AgCN (R3m): calculated and measured properties

Lattice constant c
- calculated, r2SCAN+D3(BJ): 5.238 Å
- calculated, HSE06+D3: 5.237 Å
- experiment: 5.27 Å (R3m)

Static dielectric constant
- calculated, r2SCAN meta-GGA: 4.9
- calculated, r2SCAN and r2SCAN+rVV10: 6.09
- experiment: 5.6 (293 K)

Density
- calculated, r2SCAN meta-GGA: 4.07 g/cm³
- calculated, r2SCAN+D4: 4.32 g/cm³
- calculated, r2SCAN+rVV10: 4.43 g/cm³
- calculated, HSE06+D3: 3.683 g/cm³
- calculated, r2SCAN+D3(BJ): 4.394 g/cm³
- experiment: 3.95 g/cm³ (given as specific gravity)
- experiment: 3.94 g/cm³ (298 K)

Formation energy
- calculated, r2SCAN meta-GGA: 0.469 eV/atom
- calculated, r2SCAN+D4: 0.476 eV/atom
- calculated, HSE06+D3: 0.564 eV/atom
- calculated, r2SCAN+rVV10: 0.491 eV/atom
- experiment: 146 kJ/mol, or 0.504 eV/atom (formation enthalpy, trigonal, 298 K)

Lattice constant a
- calculated, r2SCAN+D3(BJ): 5.785 Å
- calculated, HSE06+D3: 6.319 Å
- experiment: 6.01 Å (R3m)
- experiment: 5.99 Å (295 K)
- experiment: 6.005 Å (trigonal)
- experiment: 5.905 Å (powder, 10 K, neutron diffraction)

Highest zone-center phonon (calculated without LO-TO splitting)
- calculated, r2SCAN meta-GGA: 2218 cm⁻¹
- calculated, rVV10: 2156 cm⁻¹
- calculated, r2SCAN+rVV10: 2211 cm⁻¹
- calculated, HSE06+D3: 2310 cm⁻¹
- experiment: 2164 cm⁻¹ (powder, infrared spectroscopy)